Static dielectric constant: calculated and measured

KIO3 (P1): calculated: r2SCAN 7.7 | measured: 16.85 (298 K, at 2 MHz); 16.9 (at 2 MHz); 10 (293 K, at 100 kHz)
tetragonal spinel LiZnNbO4 (P4322): calculated: PBE 18.6; HSE06 16.3; LDA 16.2; PBEsol 17; r2SCAN 16.2 | measured: 15.6 (powder, microwave dielectric measurement); 14.6 (powder, microwave resonance at 8.7 GHz)
Bi2O2(TeO3) (Aem2): calculated: r2SCAN+rVV10 31.3; r2SCAN 31.7; r2SCANh 28.7; r2SCAN and r2SCAN+rVV10 31.3; PBE0 27.9 | measured: 70 (single crystal, along b, 295 K, AC dielectric measurement); 62 (single crystal, along a, 295 K, AC dielectric measurement); 36 (single crystal, along c, 295 K, AC dielectric measurement)
diamond cubic Si (Fd-3m): calculated: PBEsol 13.3; HSE06 11.2; LDA 13.3; PBE 12.99; r2SCAN 11.7 | measured: 11.8 (298 K); 11.9 (bulk); 11.7 (diamond)
zircon-type HfSiO4: calculated: r2SCAN 11.6; LDA 11.36; PBE 12.49; PBEsol 11.84; PBE0 11.2 | measured: 9.71 (powder, LCR meter at 1 MHz)
olivine-type LiNiPO4: calculated: r2SCAN+U, with HSE06's ε∞ 7.2 | measured: 5.18 (ceramic, microwave frequency, sintered at 825 C, over 95% dense)
alpha-AlPO4: calculated: PBEsol 4.644; r2SCAN+rVV10 4.6; r2SCAN 4.49; LDA 4.776 | measured: 4.62 (berlinite, single crystal, along c, constant stress)
CsCl-type CsI: calculated: HSE06 8.55; r2SCAN 7.05; PBE 9.275; PBE0 8.43; LDA 6.99 | measured: 6.6 (300 K); 6.59; 6.31 (298 K, at 1.6 kHz)
Ba2YTaO6 (Fm-3m): calculated: PBE 60.96 | measured: 37.3 (ceramic, microwave frequency)
BaEr2ZnO5 (Pnma): calculated: PBEsol 19.8; LDA 18.3; PBE 22.2; PBE0 19; HSE06 19.3 | measured: 16.3 (ceramic, at 9.9 GHz)
lime (CaO): calculated: LDA 14.87; r2SCAN0 12.5; r2SCAN 14.01; PBE 16.3; PBE0 13.9 | measured: 11.8 (283 K, dielectric measurement at 2 MHz)
altaite (PbTe): calculated: PBE 521; revPBE+D3 147; r2SCAN+rVV10 275; r2SCAN 252.4; PBEsol 192.9 | measured: 414 (rock salt); 400 (300 K, paraelectric; small-field value at 77 K about twice as large); 412 (rock salt, 300 K); 428 (298 K)
olivine MgNiSiO4: calculated: r2SCAN+U and HSE06 6.99; r2SCAN+U, with HSE06's ε∞ 7 | measured: 6.61 (olivine, ceramic, microwave frequency, 91.1% dense, Hakki-Coleman resonator)
scheelite-type BaMoO4: calculated: HSE06 9.88; PBE 9.991; r2SCAN 9.426; PBEsol 10.1; revPBE+D3 10.3 | measured: 9.3 (ceramic, microwave frequency)
CaSnO3 (Pnma): calculated: r2SCAN+D3(BJ) 15.69; r2SCANh 15.6; r2SCAN 16.3; PBEsol 18.64 | measured: 14 (ceramic)
CsCl (Pm-3m): calculated: PBE 10.1; LDA 7.239 | measured: 7.2 (infrared reflectivity oscillator fit)